Ir<sub>7</sub>Cu [Fm-3m, cubic]; DFT (PBEsol); lowest zone-centre optic mode frequency (negative when imaginary): 74.60 cm-1; electron-phonon coupling constant λ: 0.621; mean free path of electrons at room temperature: 3.998 nm
ZrTi2Ru [P4mm]; DFT (r2SCAN); near-Fermi-level density of states (DOS, window half-width ≈ 0.2 eV): 1.199 states/eV per atom; Fermi-surface average of v<sub>F</sub>: 2.828 10⁵ m/s; Drude plasma energy ħω_p averaged over directions: 4.104 eV; in-plane Drude plasma frequency: 4.461 eV; ω<sub>p</sub> ∥ c: 3.273 eV; (ρλ)_avg over directions: 9.557 10⁻¹⁶ Ω m²
Nb<sub>2</sub>AsP [Imm2, orthorhombic]; DFT (r2SCAN); formation energy from the elements: -0.9 eV atom⁻¹
Ruddlesden–Popper Sr3Ti2O7 [I4/mmm], +2.25% shear strain between [100] and [001]; r²SCAN+D3(BJ); static relative permittivity: 93 [measured: unstrained Sr3Ti2O7 (I4/mmm): static permittivity 57.9 (ceramic, at 2.5 GHz)]
KAg<sub>2</sub>SbSe<sub>4</sub> [I-42m, tetragonal], ε<sub>biax</sub> = +1% in the (100) plane, all other strains zero; DFT (r2SCAN); average nearest-neighbor distance ⟨d<sub>NN</sub>⟩: 2.660 angstrom; minimum distance from K to its nearest neighbors: 3.363 angstrom; maximum first-shell K–neighbour separation r<sub>max</sub>: 3.363 angstrom
In<sub>2</sub>Ga<sub>4</sub>As<sub>3</sub>Sb<sub>3</sub> [P3m1, trigonal]; DFT (PBEsol); B<sub>0</sub>: 55 GPa
Rh4ZnGe2 [P4/mmm]; optB88-vdW; near-Fermi-level density of states (DOS, window half-width ≈ 0.2 eV): 0.321 states/eV per atom
Na<sub>2</sub>LiRhH<sub>6</sub> [P-3m1, trigonal], ε<sub>biax</sub> = +1.6% in the (0001) plane, all other strains zero; TPSS; calculated E<sub>g</sub> (direct): 3.399 eV
Al<sub>5</sub>N<sub>2</sub>As<sub>3</sub> [Imm2, orthorhombic]; DFT (r2SCAN); near-Fermi-level density of states (DOS, window half-width ≈ 0.2 eV): 0.038 states/eV per atom
YAgPb<sub>2</sub>S<sub>4</sub> [P2/m, monoclinic], lattice parameters set to YAgSn<sub>2</sub>S<sub>4</sub> values; DFT (PBEsol) (remark: doubtful); orientationally averaged electronic relative permittivity ε<sub>r</sub>,∞: 12.06; mean long-wavelength refractive index: 3.473
FeTaO<sub>4</sub> [I-4m2, tetragonal], (001) plane strained biaxially by -3.6%; hybrid DFT (HSE06); lattice parameter a: 5.253 angstrom; lattice constant b: 5.253 angstrom; unit-cell parameter c: 10.52 angstrom; density: 6.883 g/cm3; average nearest-neighbor distance ⟨d<sub>NN</sub>⟩: 1.933 angstrom; minimum distance from Ta to its nearest neighbors: 1.913 angstrom
Ba3SrHf2Se8 [C2]; DFT (PBEsol); mean atomic volume: 32 A^3/atom
WGe<sub>2</sub> [I4/mmm, tetragonal], +1% uniaxial deformation along [110], cell otherwise fixed; DFT (r2SCAN); near-Fermi-level density of states (DOS, window half-width ≈ 0.2 eV): 0.207 states/eV per atom; Fermi-surface average of v<sub>F</sub>: 4.560 10⁵ m/s; strain energy: 1.899 meV/atom; σ (uniaxial, tension positive): 4.011 GPa
Cd<sub>4</sub>Zn<sub>2</sub>SeS<sub>3</sub>Te<sub>2</sub> [C2, monoclinic], (001) plane strained biaxially by -3%; MACE-MPA-0 (machine-learned potential); mean atomic volume: 27 A^3/atom
Cd<sub>2</sub>Si<sub>2</sub>PAs<sub>3</sub> [C2, monoclinic]; SG4; calculated E<sub>gap</sub>: 1.0 eV
TaIr [I41/amd]; DFT (r2SCAN); phonon-limited in-plane resistivity ρ<sub>ab</sub> at room temperature: 25.76 μΩ·cm; phonon-limited electrical resistivity ρ<sub>c</sub> at room temperature: 30.17 μΩ·cm; electron-phonon coupling constant λ: 0.646; mean free path of electrons at room temperature: 5.384 nm
MgSiO<sub>3</sub> [C2/m, monoclinic], ε<sub>biax</sub> = +2.4% in the (001) plane, all other strains zero; DFT (PBEsol); strain energy: 10.68 meV/atom; mean in-plane stress σ<sub>∥</sub> (positive = tensile): 7.067 GPa
LiZrRhGe [F-43m, cubic]; WC; lowest zone-centre optic mode frequency (negative when imaginary): 175.4 cm-1
LaVO<sub>4</sub> [P4/nbm, tetragonal], under an applied pressure of 1.5 GPa; DFT (PBEsol) (remark: without LO-TO splitting); highest phonon wavenumber at q = 0 (without LO–TO splitting): 811 cm-1 [measured: LaVO4 (monoclinic monazite, P21/c) at ambient pressure: highest zone-centre phonon 874.1 cm⁻¹ (powder, 300 K, Raman spectroscopy)]
BeZnPb2N4 [I-4]; PET-MAD-S 1.6+D3(BJ) (machine-learned potential) (remark: without LO-TO splitting); highest phonon wavenumber at q = 0 (without LO–TO splitting): 603 cm-1
CaAgGaSe<sub>2</sub>S [P1, triclinic]; PET-OMat-S (machine-learned potential); G<sub>Hill</sub>: 14.17 GPa; E<sub>VRH</sub>: 38.43 GPa; ν<sub>VRH</sub>: 0.356; isotropic aggregate V<sub>P</sub>: 3.761 km/s; transverse elastic wave velocity in the polycrystal: 1.778 km/s; θ<sub>D</sub> from elastic constants: 203.2 K
YZrLi<sub>2</sub> [Fm-3m, cubic]; SevenNet-l3i5 (machine-learned potential); B<sub>0</sub>: 40 GPa
MgYNO [Pmc21]; DFT (r2SCAN); density: 4.129 g/cm3; average nearest-neighbor distance ⟨d<sub>NN</sub>⟩: 2.082 angstrom; lattice parameter a: 3.894 angstrom; lattice constant b: 6.131 angstrom; unit-cell parameter c: 4.825 angstrom; Y-site bond length averaged over the 4 nearest neighbours: 2.259 angstrom
WO<sub>3</sub> [P-42<sub>1</sub>m, tetragonal], ε<sub>biax</sub> = +1.5% in the (001) plane, all other strains zero; MACE-MPA-0 (machine-learned potential); strain energy: 6.322 meV/atom; mean in-plane stress σ<sub>∥</sub> (positive = tensile): 4.296 GPa